{"compound": "CaMg2S3", "space_group": "P-3m1", "method": "r2SCAN", "mean atomic volume [A^3/atom]": 19}
{"compound": "orthorhombic CeBaLiO3", "space_group": "Cmcm", "method": "r²SCAN+U", "mean atomic volume [A^3/atom]": 16}
{"compound": "Li6PuO6", "space_group": "R-3m", "method": "r2SCAN", "mean atomic volume [A^3/atom]": 11}
{"compound": "hexagonal SnNb4B2P", "space_group": "P-6m2", "method": "r2SCAN", "mean atomic volume [A^3/atom]": 15}
{"compound": "tetragonal BiBa4Te2Br", "space_group": "I4/mmm", "method": "r²SCAN+rVV10", "mean atomic volume [A^3/atom]": 43}
{"compound": "tetragonal Ru2SrAsP", "space_group": "I4mm", "method": "r2SCAN", "mean atomic volume [A^3/atom]": 19}
{"compound": "Ti8GeBi2", "space_group": "C2/m", "method": "r2SCAN", "mean atomic volume [A^3/atom]": 18}
{"compound": "Sn2GeAsP2", "space_group": "Fmm2", "method": "r2SCAN", "mean atomic volume [A^3/atom]": 22}
{"compound": "monoclinic BiErCl6", "space_group": "C2", "method": "r²SCAN+rVV10", "mean atomic volume [A^3/atom]": 30}
{"compound": "monoclinic NaVAsO7C", "space_group": "P2_1", "method": "r²SCAN+U", "mean atomic volume [A^3/atom]": 14}
{"compound": "monoclinic C6H4ClIO2S", "space_group": "P2_1/c", "method": "r²SCAN+rVV10", "mean atomic volume [A^3/atom]": 14, "lab value": "volume = 14.19 Å³/atom (93 K, diffraction)"}
{"compound": "BiScSe", "space_group": "P4/nmm", "method": "r²SCAN+rVV10", "mean atomic volume [A^3/atom]": 25}
{"compound": "trigonal IrPtMgO6", "space_group": "P-31c", "method": "r2SCAN", "mean atomic volume [A^3/atom]": 11}
{"compound": "C26H8F2N4S4", "space_group": "P-1", "method": "r²SCAN+rVV10", "mean atomic volume [A^3/atom]": 12, "lab value": "volume = 12.41 Å³/atom (298 K, diffraction)"}
{"compound": "tetragonal Al4Pt3Sr2Si", "space_group": "P-4m2", "method": "r2SCAN", "mean atomic volume [A^3/atom]": 20}
{"compound": "tetragonal diiron silicide (Fe2Si)", "space_group": "P4/mmm", "method": "r2SCAN", "mean atomic volume [A^3/atom]": 11}
{"compound": "FrAuPaTe3", "space_group": "Cmcm", "method": "r²SCAN+rVV10", "mean atomic volume [A^3/atom]": 36}
{"compound": "tetragonal Ru5MgSc4", "space_group": "P4/mmm", "method": "r2SCAN", "mean atomic volume [A^3/atom]": 16}
{"compound": "triclinic Nb2Li8O9", "space_group": "P-1", "method": "r2SCAN", "mean atomic volume [A^3/atom]": 9}
{"compound": "rhombohedral Sc8P3Se4S", "space_group": "R-3m", "method": "r2SCAN", "mean atomic volume [A^3/atom]": 19}
{"compound": "C8H16N2S4", "space_group": "P21/c", "method": "r²SCAN+rVV10", "mean atomic volume [A^3/atom]": 10}
{"compound": "tetragonal Fe2CaSr4O6S2", "space_group": "P-4m2", "method": "r2SCAN", "mean atomic volume [A^3/atom]": 17}
{"compound": "hexagonal Zn3Cu2Ba", "space_group": "P6/mmm", "method": "r2SCAN", "mean atomic volume [A^3/atom]": 18}
{"compound": "trigonal IrMgAgCl6", "space_group": "P-31c", "method": "r2SCAN", "mean atomic volume [A^3/atom]": 22}
{"compound": "tetragonal AlPt12Zr3", "space_group": "P4/mmm", "method": "r2SCAN", "mean atomic volume [A^3/atom]": 16}
{"compound": "rhombohedral PtMgSr3O6", "space_group": "R-3c", "method": "r2SCAN", "mean atomic volume [A^3/atom]": 14, "lab value": "volume = 13.56 Å³/atom (293 K, diffraction)"}
{"compound": "orthorhombic sodium zinc orthosilicate (Na2ZnSiO4)", "space_group": "Pna2_1", "method": "r2SCAN", "mean atomic volume [A^3/atom]": 13, "lab value": "Na2ZnSiO4 (Pc): volume = 12.51 Å³/atom (diffraction)"}
{"compound": "CaCu2O4", "space_group": "Pbcm", "method": "r2SCAN", "mean atomic volume [A^3/atom]": 11}
{"compound": "tetragonal AuPd2Mg3", "space_group": "P4/mmm", "method": "r2SCAN", "mean atomic volume [A^3/atom]": 16}
{"compound": "rhombohedral Cs8HBr4Cl3", "space_group": "R-3m", "method": "r²SCAN+rVV10", "mean atomic volume [A^3/atom]": 43}
{"compound": "trigonal ReLiNaCl6", "space_group": "P-31c", "method": "r2SCAN", "mean atomic volume [A^3/atom]": 23}
{"compound": "monoclinic RhPtO4", "space_group": "P2/m", "method": "r2SCAN", "mean atomic volume [A^3/atom]": 11}